Within PBEsol, tetragonal hafnium oxide (remark: doubtful) is found to have a Hill-averaged shear modulus GH of 77.94 GPa, a modulus of elasticity (Hill average) of 207.8 GPa and a Poisson's ratio νH in the Hill approximation of 0.333. Measurements on HfO2 (P21/c) find a shear modulus of 109.2 GPa (powder, sonic resonance at room temperature). Measurements on HfO2 (phase not stated) find a Young's modulus of 220 GPa and a Poisson's ratio of 0.25 (bulk value).
Within PET-OMat-S+D3(BJ) (machine-learned potential), wurtzite cadmium selenide (+1% uniaxial strain parallel to [0001]) is found to have a mean atomic volume of 29 Å3/atom. In experiments on unstrained CdSe (P63mc), the volume is 28.05 Å³/atom (diffraction).
MgAg2SiSe4 (space group I-4) (on the lattice of MgAg2SiS4) was studied in PBEsol, where its average nearest-neighbor distance ⟨dNN⟩ equals 2.306 Å and its average distance from the Se site to its first coordination shell equals 2.215 Å.
Within SCAN, rhombohedral TlGa3AlN5 (space group R3m) (remark: doubtful: it includes the strain energy of another functional's geometry) is found to have an enthalpy of formation of -0.4 eV atom⁻¹.
monoclinic W3MoSi8 (space group C2/m) (-0.75% uniaxial strain parallel to [100]) was studied in PET-MAD-S 1.6 (machine-learned potential), where its mean atomic volume equals 13 Å3/atom.
cubic Mo6RuNi (space group Pm-3) was studied in LDA, where its calculated bandgap equals 0.0 eV.
Within PBEsol, orthorhombic La2AuGe3Si3 (space group Amm2) is found to have a mean atomic volume of 21 Å3/atom.
trigonal SnSi4C5 (space group P3m1) (+4.5% axial strain along [11-20] at fixed cross-section) was studied in PBEsol, where its reciprocal of the direction-averaged inverse hole effective mass equals 0.589 mₑ, its strain energy Es equals 27.89 meV per atom and its uniaxial normal stress (compression negative) equals 16.75 GPa.
orthorhombic Pt10PbSnSi2 (space group Pmmm) was studied in PBE (remark: doubtful: it includes the strain energy of another functional's geometry), where its enthalpy of formation equals -0.4 eV atom⁻¹.
orthorhombic MnFe2Pd4Pt5 (space group Pmm2) (-1% uniaxial strain parallel to [010]) was studied in PBEsol, where its N(E) within ~0.4 eV of EF equals 0.936 states/eV per atom, its spin polarization near the Fermi level equals -21.36 %, its max. atomic spin moment ms equals 3.715 μB, its strain energy Es equals 0.796 meV per atom and its uniaxial normal stress (compression negative) equals -1.646 GPa.
Within PET-OMAD-S (machine-learned potential), vacancy-ordered double perovskite Cs2TeBr6 (space group Fm-3m) is found to have a mean atomic volume of 36 Å3/atom. Experimentally, it has a volume of 35.71 Å³/atom (diffraction).
Within r2SCAN+D3(BJ), B2 MgAu (space group Pm-3m) (at 10 GPa) is found to have a N(E) within ~0.2 eV of EF of 0.250 states/eV per atom and an avg. Fermi velocity vF of 14.27 10⁵ m/s.
Within r2SCAN, Ca3Hf3Cd2C2 (space group P-4m2) (+3% biaxial strain in the (001) plane) is found to have a length of lattice vector a of 4.813 Å, a length of lattice vector c of 9.494 Å, a mass density of 6.828 g/cc, an average nearest-neighbor distance ⟨dNN⟩ of 2.537 Å, a shortest C–neighbor distance in the first coordination shell of 2.167 Å and a longest C bond length in the first coordination shell of 2.580 Å.
Within PBEsol, rhombohedral Li2TaNbO6 (space group R-3) (remark: doubtful: it includes the strain energy of another functional's geometry) is found to have an enthalpy of formation of -2.7 eV atom⁻¹.
cubic Sr2ZrTiO6 (space group Fm-3m) was studied in MACE-MPA-0 (machine-learned potential), where its mean atomic volume equals 13 Å3/atom.
A sheet of Sn3Se5S (biaxial in-plane strain ε = +2%) was studied in revPBE, where its calculated bandgap equals 1.0 eV.
Within r2SCAN+D3(BJ), tetragonal MgSnO2 (space group P4/nmm) is found to have a reciprocal of the direction-averaged inverse hole effective mass of 0.690 mₑ.
Within rVV10, Ga2NP (space group P-3m1) (at 1.5 GPa) is found to have a ΔV/V0 of -4.098 %.
Within PBE, La2ZnTi3O10 (space group I-4m2) (+1% biaxial strain in the (001) plane) is found to have a length of lattice vector a of 3.879 Å, a length of lattice vector c of 27.01 Å, a mass density of 5.285 g/cc, an average nearest-neighbor distance ⟨dNN⟩ of 1.995 Å, a shortest La–neighbor distance in the first coordination shell of 2.506 Å and a longest La bond length in the first coordination shell of 2.923 Å.
Within PBE, HfZr4N5 (space group I4/m) (-1.5% uniaxial strain along [001], other dimensions held) is found to have a N(E) within ~0.2 eV of EF of 0.310 states/eV per atom.
monoclinic HgZn3S4 (space group Pm) (under 6 GPa pressure) was studied in PBEsol (remark: doubtful), where its mean clamped-ion dielectric constant equals 6.801 and its isotropically averaged refractive index n(λ → ∞) equals 2.608.
Cu2PbO2 (space group C2/c) (-1.5% biaxial strain in the (010) plane) was studied in PBE, where its electron effective mass m* equals 0.43 mₑ.
tetragonal SnSi4Ge5 (space group I-4) (+1% axial strain along [001] at fixed cross-section) was studied in GLLB-SC, where its reciprocal of the direction-averaged inverse hole effective mass equals 0.138 mₑ.
Within AM05, rhombohedral SrAg4CTe (space group R3m) is found to have a calculated bandgap of 0.0 eV.